DFT results

| crystal | symmetry | case | expt. | functional | remark | result |
|---|---|---|---|---|---|---|
| CsBiSSe | R3m | +1.6% biaxial strain in the (0001) plane | - | DFT-LDA | - | electron effective mass m* 0.19 mₑ |
| tetragonal MgC₂ (magnesium acetylide) | P4₂/mnm | - | - | HLE17 | - | electron effective mass m* 0.50 mₑ |
| orthorhombic NbZr₂TiN₂ | Amm2 | - | - | r²SCAN | - | V/N 14.5 Å³ per atom |
| rhombohedral RbLaO₂ | R3̄m | - | - | rMGGAC | doubtful | hole eff. mass (directional harmonic avg.) 1.343 mₑ |
| rhombohedral FeCo₂Ni₂ | R3m | ε_biax = -1.5% in the (0001) plane | - | HSE | doubtful | mean in-plane stress σ_∥ (positive = tensile) -6.727 GPa |
| CuScSeTe | R3m | - | - | r²SCAN | - | a-axis lattice constant 4.345 Å; cell parameter along the c axis 19.86 Å; D_calc 4.834 g cm⁻³; average nearest-neighbor distance 2.577 Å; smallest first-neighbour distance of selenium 2.550 Å; maximum distance from Se to its first-shell neighbors 2.639 Å |
| monoclinic Ge₂SnSSe₂ | C2 | C2 atomic arrangement with 56% mixed pairs | - | HSEsol | doubtful: it includes the strain energy of another functional's geometry | configurational energy (Imm2 ordering taken as zero) -6.005 meV atom⁻¹ |
| orthorhombic In₄Te₃ (tetraindium tritelluride) | Pnnm | -4.5% (100) biaxial strain, out-of-plane dimension fixed | - | r²SCAN | - | strain energy per atom 34.86 meV atom⁻¹; mean in-plane stress σ_∥ (positive = tensile) -4.181 GPa |
| tetragonal Pb₃SnSe₄ | I4/mmm | - | - | r²SCAN | - | absorption edge at α = 10 μm⁻¹ 1.358 eV; reflectivity at 589 nm 51.43 %; real refractive index (589 nm) 5.383; absorption index k at 589 nm 1.894; real refractive index (193 nm) 0.843; absorption index k at 193 nm 1.437 |
| tetragonal Ir₃Si | I4/mcm | -3% (110) biaxial strain, out-of-plane dimension fixed | - | OFR2 | - | electronic density of states near the Fermi level (within about 0.2 eV) 0.533 states/eV per atom |
| Mo2FeGaN | P4/mmm | - | - | PBEsol+DMFT | - | theoretical E_gap 0.00 eV |
| BaSrO4 | C2/m | at 16 GPa | - | SevenNet-0 (machine-learned potential) | - | V/N 13.7 Å³ per atom |
| φ-AgIn2 | I4/mcm | +1.5% uniaxial strain along [110], other dimensions held | - | vdW-DF3-opt1 | - | electronic density of states near the Fermi level (within about 0.2 eV) 0.414 states/eV per atom |
| tetragonal Hf₂CoIn | P4/mmm | - | - | PET-OMat-S (machine-learned potential) | - | ΔH_f -0.25 eV per atom |
| La2Au4Zn2AlGa | C222 | +5.4% shear strain between [100] and [010] | - | optB88-vdW | - | theoretical E_gap 0.00 eV |
| rhombohedral PtCu₃Al₃ | R3m | - | - | GGA-PBEsol | - | electronic density of states near the Fermi level (within about 0.2 eV) 0.367 states/eV per atom |
| tetragonal BaTa₄C₆ | P4/mmm | +2% strain along the [110] axis, no transverse cell relaxation | - | DFT-LDA | - | theoretical E_gap 0.00 eV |
| tetragonal FeNi₂Ga | P4/mmm | - | - | PBEsol+SOC | - | electronic density of states near the Fermi level (within about 0.2 eV) 0.915 states/eV per atom; largest atomic spin magnetic moment 2.397 μB; largest absolute orbital contribution to an atom's magnetic moment 0.087 μB |
| bcc iron | - | ε_biax = +2% in the (110) plane | unstrained Fe (Im-3m): volume 11.73 Å³/atom (diffraction) | GGA-PBEsol | - | V/N 11.1 Å³ per atom |
| hexagonal Nb₄Pd₃ | P6/mmm | - | - | GGA-PBEsol | - | electronic density of states near the Fermi level (within about 0.2 eV) 0.864 states/eV per atom; shear modulus (VRH average) 108.2 GPa; VRH Young's modulus 277.8 GPa; elastic stiffness coefficient c11 392.7 GPa; elastic stiffness coefficient c12 131.9 GPa; elastic stiffness coefficient c13 118.4 GPa |
| rhombohedral Hf₂Mo₃Fe | R3̄m | at the lattice parameters of Hf₂Mn₃Fe | - | GGA-PBEsol | - | electronic density of states near the Fermi level (within about 0.2 eV) 0.787 states/eV per atom |
| Hg3Zn5S6Se2 | P3m1 | - | - | GGA-PBEsol | - | V/N 22.2 Å³ per atom |
| monoclinic Sb₂As₂Te₃ | Pm | at 6 GPa | - | r2SCAN+rVV10 | doubtful: the k-mesh, or the interpolation on it, may be too coarse | electronic density of states near the Fermi level (within about 0.4 eV) 0.194 states/eV per atom |
| cubic Zn₆NSbBi₂ | Fm3̄m | - | - | SCAN | doubtful: it includes the strain energy of another functional's geometry | ΔH_f 0.35 eV per atom |
| Zr3Sn | P63/mmc | - | - | HSE | - | electronic density of states near the Fermi level (within about 0.2 eV) 0.705 states/eV per atom |
| tetragonal Hf₂RhPd₃ | P4mm | - | - | PET-MAD-S 1.6 (machine-learned potential) | - | ΔH_f -0.80 eV per atom |
| oxammite (C₂H₁₀N₂O₅) | - | ε_biax = +1.6% in the (100) plane | unstrained C2H10N2O5 (P21212): volume 8.27 Å³/atom (diffraction) | HSE06+D3 | - | V/N 8.1 Å³ per atom |
| monoclinic Hf₂Cr | C2/m | - | - | GGA-PBEsol | - | ΔH_f 0.11 eV per atom |
| orthorhombic Li₂AgTaSe₂S₂ | Fmm2 | - | - | r²SCAN | - | hole eff. mass (directional harmonic avg.) 1.139 mₑ |
| monoclinic V₂TaC₂ | C2/c | at the lattice parameters of Zr₂TaC₂ | - | AM05 | - | total magnetic moment per atom 0.13 μ_B/atom |
| YCu2AlGa | I4mm | - | - | SevenNet-l3i5 (machine-learned potential) | - | lowest optical phonon frequency at Γ (imaginary shown as negative) 52.51 cm^-1 |
| monoclinic GaAl₅P₄Sb₂ | Cm | - | - | HSE06@PBE | - | theoretical minimum direct energy gap 1.311 eV |